DFT-PBEsol run on Cu (space group Fm-3m), A step (close-packed, with a square microfacet) on the (111) surface, unreconstructed, one layer high, from the vicinal (557) surface with terraces 12.4 Å wide (remark: such dipoles came out smaller than the few measured ones) finished: electric dipole moment of one repeat length of step (positive for work function change ΔΦ < 0) = 0.126 D
DFT-HSE06 run on beta-Si3N4, Ge substitutional on N (Ge_N), charge 0, spin 1/2, on the N site with 3 Si at a mean 1.73 Å, about C3h symmetry, nucleus: Si with 3 N at 1.71 to 1.73 Å and 1 Ge at 2.14 Å, 2.14 Å from the atom with the most spin, mean of 3 alike (remark: this charge is never the stable one) finished: net spin within the atom's Voronoi cell = 0.030 electrons, s-projected spin magnetization within the atom's PAW sphere = -0.003 electrons, p-orbital spin population in the atom's PAW sphere = -0.004 electrons, d-orbital spin population in the atom's PAW sphere = 0.009 electrons
transition-state theory on r²SCAN-D4//PBE0-D3(BJ) run on gas-phase reaction P(NEtMe)3 → PH(NEtMe)2 + MeN=CHMe (remark: not checked against measurements) finished: log10(k∞/s⁻¹) at 200 °C = -13.6, log10(k∞/s⁻¹) at 300 °C = -8.8, log10(k∞/s⁻¹) at 400 °C = -5.5
TASK on r²SCAN geometries run on InGaZnO4 (R3m) with Nb on 11.1% of the In sites (1.4×10²¹ cm⁻³), crystal with Ga and Zn in separate layers, periodic array of neutral dopants, at the undoped r2SCAN lattice, site symmetry m, no spin-orbit coupling (remark: not checked against measurements; another form is close in energy, and other methods may prefer it; dopant states pin the Fermi level, so the carrier count is an estimate) finished: spin magnetic moment per dopant atom = 1.19 Bohr magnetons, Nb local moment = 0.96 Bohr magnetons, local magnetic moment on the neighbors of Nb = -0.09 Bohr magnetons
ωB97M-V//ωB97X-D3(BJ) run on the gas-phase dissociation GeMeI → GeMe + I (remark: not checked against measurements) finished: bond dissociation energy at 0 K = 2.79 eV
LAK on r²SCAN geometries run on amorphous mixed oxide of indium, gallium and zinc in the atomic proportions 5:1:6, Ga atom (neighbours O at 1.82, 1.90, 1.94 and 1.96 Å; H at 1.78 Å; nearest metal Zn at 3.11 Å; 1.78 Å from the defect) at interstitial H (charge 0; as H on metal; nearest metals Ga at 1.8 Å, Zn at 2.6 Å, Zn at 2.7 Å, Ga at 2.7 Å and In at 3.1 Å) (remark: a learned potential made the glass; the isotropic part lacks core polarization; this form is never the stable one in HSE06) finished: a_iso for ⁶⁹Ga = -156 MHz, principal ⁶⁹Ga hyperfine coupling constant of smallest magnitude = -129 MHz, ⁶⁹Ga hyperfine coupling Ayy (intermediate-magnitude principal value) = -167 MHz, gallium-69 principal hyperfine parameter A of largest magnitude = -171 MHz
B3LYP-D4/C-PCM with 12 explicit outer waters run on aqueous species MoCl5(H2O)⁻, octahedral, triplet finished: av. Mo–Cl bond distance = 2.411 angstrom, mean Mo–O(water) bond distance = 2.022 angstrom, count of donated hydrogen bonds to outer-sphere water = 2, number of hydrogen bonds donated to the solute by outer-shell water molecules = 6
RPBE ΔSCF on r²SCAN+rVV10 geometries run on bare NiAl(110) surface, Cl atom (bonded to Ta) of intact adsorbed TaCl5, coverage 1.08 per nm² (remark: not checked against measurements; a charge-transfer final state, so the main line may lie higher) finished: Cl 2p3/2 binding energy shift relative to Cl bonded to Ta in gas-phase TaCl5 (2.27 Å from its heavy neighbor), with the adsorbate-free surface's work function added = -3.78 eV
HSE06 on r²SCAN geometries run on amorphous mixed oxide of indium, gallium and zinc in the atomic proportions 1:4:1, O atom (bonded to 2 In and 1 Ga; 2.69 Å from the defect) at an O vacancy (charge 0; the missing O was bonded to 1 In and 2 Ga; nearest metals Ga at 1.3 Å, Ga at 1.6 Å, In at 2.2 Å, In at 3.4 Å and Ga at 3.4 Å) (remark: such values missed their lab check; a learned potential made the glass) finished: ¹⁷O quadrupolar coupling constant C_Q = 5.49 MHz
LAK on r²SCAN geometries run on amorphous In-Ga-Zn oxide (In:Ga:Zn = 3:1:2), Zn atom (bonded to 3 O and 1 H; to 4 O without the defect; 1.79 Å from the defect) at an O vacancy holding one H (charge -1; as H on metal; the missing O was bonded to 1 In, 1 Ga and 2 Zn; nearest metals Zn at 1.9 Å, Ga at 1.9 Å, Zn at 2.4 Å, In at 3.2 Å and Ga at 3.4 Å) (remark: such values missed their lab check; a learned potential made the glass; it may ionize in a larger cell; metals trap two of the electrons, and in HSE06 such forms are almost never as stable as charge +1) finished: ⁶⁷Zn NQCC (C_Q) = -17.6 MHz
scalar-relativistic MP2 run on H–Na pair (neutral atoms, isolated), lowest electronic state found, relative to the separate atoms (remark: not checked against measurements) finished: energy relative to the separated atoms at R = 0.6 Å = 21.11 eV, energy relative to the separated atoms at R = 0.7 Å = 14.42 eV, energy relative to the separated atoms at R = 0.8 Å = 9.998 eV, energy relative to the separated atoms at R = 0.9 Å = 6.735 eV, energy relative to the separated atoms at R = 1 Å = 4.255 eV, energy relative to the separated atoms at R = 1.1 Å = 2.389 eV
DFT (LDA) run on (Ca, Sn)-codoped w-AlN with Ca on 4.17% and Sn on 4.17% of cation sites, stress-free, one quasi-random Al44Ca2Sn2N48 cell finished: basal-plane static dielectric constant at fixed strain = 8.45, κ33 (static, fixed strain) = 10.12
scalar-relativistic r²SCAN run on Zr–Ba pair (neutral atoms, isolated), lowest electronic state found, classical scattering by the repulsive part of the potential, Zr striking Ba at rest, by laboratory energy (remark: not checked against measurements) finished: nuclear stopping cross-section Sn(E) at E = 166 eV = 459 eV Å², nuclear stopping cross-section Sn(E) at E = 499 eV = 863 eV Å², nuclear stopping cross-section Sn(E) at E = 1664 eV = 1550 eV Å², nuclear stopping cross-section Sn(E) at E = 4993 eV = 2480 eV Å²
PBE0-D3(BJ)/SMD//B3LYP-D4 with no outer waters run on aqueous conversion of [CuF(OH)(H2O)3] (square pyramidal, doublet) to [CuF(OH)(H2O)4] (octahedral, doublet), balanced by liquid water (remark: not checked against measurements) finished: standard Gibbs free energy change at 25 °C = 9.3 kJ/mol
transition-state theory with Eckart tunneling on PW6B95-D3(BJ)//ωB97X-D3(BJ) run on the gas-phase silylation AlH(CH3)2 + SiH4 → Al(SiH3)(CH3)2 + H2 (remark: not checked against measurements) finished: log10 k at 100 °C (high-pressure limit, k in cm³ molecule⁻¹ s⁻¹) = -26.3, log10 k at 200 °C (high-pressure limit, k in cm³ molecule⁻¹ s⁻¹) = -23.5, log10 k at 300 °C (high-pressure limit, k in cm³ molecule⁻¹ s⁻¹) = -21.7, log10 k at 400 °C (high-pressure limit, k in cm³ molecule⁻¹ s⁻¹) = -20.3
harmonic transition-state theory on optB88-vdW//rev-vdW-DF2 run on reaction chd* → cyclo[CH2CHCHCHCHCH]* + H* on Ru/Si-terminated CsCl-type RuSi(110), chd: 1,3-cyclohexadiene (remark: the same calculation in rev-vdW-DF2 missed its lab check on barriers) finished: log10 kf(200 °C) in s⁻¹ = 5.4, log10 kf(300 °C) in s⁻¹ = 6.8, log10 kf(400 °C) in s⁻¹ = 7.7, log₁₀(k_−1/s⁻¹), reverse step, per site with θ = 1 for each reacting adsorbate, T = 300 °C = 7.5, log10 of the reactive sticking coefficient at 300 °C = -0.1
r²SCAN on HSE06 geometries run on diamond cubic Si, substitutional Al atom adjacent to the Cr interstitial (Al_Si–Cr_i), charge +1, spin 2, about Cs symmetry, nucleus: Al with 4 Si at 2.36 to 2.55 Å and 1 Cr at 2.48 Å, part of the defect, 2.48 Å from the atom with the most spin finished: ²⁷Al nuclear quadrupole coupling constant (NQCC) = -16.8 MHz, net spin within the atom's Voronoi cell = 0.006 electrons
LDA + Kubo-Greenwood on PBEsol geometries run on Al4Ca in the amorphous state, melt-quenched, atoms at rest (remark: the same calculation in r2SCAN missed its lab check on glasses; a learned potential made the glass) finished: resistivity at 0 K = 92.5 μΩ cm
DFT-r2SCAN run on tetragonal WSi2 (space group I4/mmm), Pt substitutional on Si (Pt_Si) (remark: not checked against measurements; may not be converged with the cell's size) finished: heat of solution of platinum (references: bulk Pt and bulk Si) = 1.99 eV
PBE0-D3(BJ)/SMD//B3LYP-D4 with no outer waters and a literature proton hydration energy run on dissociation of C2H3N3 into H⁺ and C2H2N3⁻ in aqueous solution, ligand, in any protonation state: 1,2,3-triazole (remark: the same calculation in ωB97M-V/SMD missed its lab check; the method's mean absolute error on like measurements is 3.8 log units) finished: ionisation constant pKa at 25 °C = 14.7
optB88-vdW//rev-vdW-DF2 run on CH2C(O)CHCO_ads on cobalt (0001) (remark: the same calculation in rev-vdW-DF2 missed its lab check) finished: formation energy taking CH4(g), H2O(g) and H2(g) as reference states = 4.66 eV
CCSD(T)//ωB97X-D3(BJ) run on gas-phase dissociative electron attachment e⁻ + TaMeCl2 → TaMeCl⁻ + Cl (remark: not checked against measurements; a ground state's spin is unsure) finished: 0 K thermochemical threshold energy = 3.77 eV
r²SCAN on PBEsol geometries run on Ta (space group Im-3m), Ti on Ta's site at the 1/2⟨111⟩ edge dislocation, Burgers vector 1/2⟨111⟩, line along ⟨112⟩, glide plane (110), one defect per 8.0 Å of line (remark: this method missed its lab check) finished: dislocation binding energy Eb (Eb > 0 means attraction) = 0.31 eV
ωB97X-D3(BJ) run on the transition state of the gas-phase protolysis TaCl5 + N2H4 → Ta(NH2NH)Cl4 + HCl, singlet path, step 1 of 2 finished: magnitude of ν_imag = 43 cm-1, r(Cl–H) for the extra bond linking the two reactants = 1.99 angstrom, Mayer bond order (MBO) of the additional Cl–H bond linking the reactants = 0.24, Σq_Hirshfeld (atoms of reactant 1) = -0.37 e
DFT-PBEsol run on rhombohedral Al5Mo (space group R-3c) finished: a-axis lattice constant = 4.9119 angstrom, c lattice constant = 26.1461 angstrom; vs experiment: a = 4.951, c = 26.23 Å (diffraction)
DFT-r2SCAN run on Ru (space group P63/mmc), jump of one solute Zr atom into a neighboring Ru vacancy, 2.64 Å jump with fractional vector 0.33, 0.67, 0.5 (remark: not checked against measurements) finished: energy barrier Eb = 0.42 eV
TASK run on a Ga dangling bond (backed by two As and one O) near the interface of Al2O3 on Ga-terminated GaAs(001), 0.7 Å into the GaAs from interface 1, the upper cation-terminated (001) face of GaAs against Al2O3 (remark: one site in one model; a metastable level in HSE06; the same calculation in HSE06 failed its lab check on Si and SiC) finished: (+1/0) charge transition level above the VBM of GaAs = 1.02 eV, (0/-1) charge transition level above the VBM of GaAs = 1.19 eV
DFT-r2SCAN run on amorphous InGaZnO4 (cooled at 270 K/ps), Ga atom (bonded to 4 O; 3.94 Å from the defect) at interstitial H (charge -1; as H on metal; nearest metals In at 1.8 Å, Zn at 2.0 Å, Zn at 2.5 Å, Ga at 3.2 Å and Zn at 3.2 Å) (remark: not checked against measurements; a learned potential made the glass; usually not the lowest form at this charge; includes a lasting rearrangement of the glass; without the cell's charged background, about 0.2 eV higher per unit of positive charge; with the core hole its sign may differ) finished: initial-state Ga 1s binding energy relative to the average for gallium in the defect-free film = 0.16 eV, initial-state chemical shift of the Ga 1s XPS binding energy from the same atom's defect-free value = 0.00 eV
r²SCAN+rVV10 run on anatase-phase TiO2 in which 1 Ga and 1 V replace Ti atoms in a cell of 8 formula units, lowest arrangement found, stress-free, space group P-42m (remark: not checked against measurements) finished: average Ti–ligand bond length = 1.942 angstrom, Ti-site ECoN = 5.9, average Ga–ligand bond length = 1.969 angstrom, Ga-site ECoN = 6, average V–ligand bond length = 1.867 angstrom, V-site ECoN = 5.9
LDA on r²SCAN+rVV10 geometries run on free-standing rock-salt (Fm-3m) MgO(100) slab with 8 cation layers, 2×2 cell, with 2 HF taken up on each face per 35 Å² cell (remark: not checked against measurements; sensitive to the arrangement of H) finished: absolute electrostatic potential energy difference between the vacuum regions on either side of the slab = 0.00 eV
harmonic transition-state theory on rev-vdW-DF2 run on the reaction CH3CCH3* → CH3CCH2* + H* on Al-terminated γ-TiAl(110) (remark: this method missed its lab check on barriers) finished: log10 kf(200 °C) in s⁻¹ = 5.5, log10 kf(300 °C) in s⁻¹ = 6.9, log10 kf(400 °C) in s⁻¹ = 7.8, log₁₀(k_−1/s⁻¹), reverse step, per site with θ = 1 for each reacting adsorbate, T = 300 °C = 1.3
r²SCAN+rVV10 run on Sc-doped wurtzite AlN with Sc on 50% of cation sites, (0001) film at -3% biaxial strain, one quasi-random Al24Sc24N48 cell, uniform polarization reversal through the layered hexagonal structure (remark: not checked against measurements) finished: energy barrier for polarization reversal = 249.6 meV per formula unit, energy difference between the reversed and initial states at fixed dopant positions = 2.5 meV per formula unit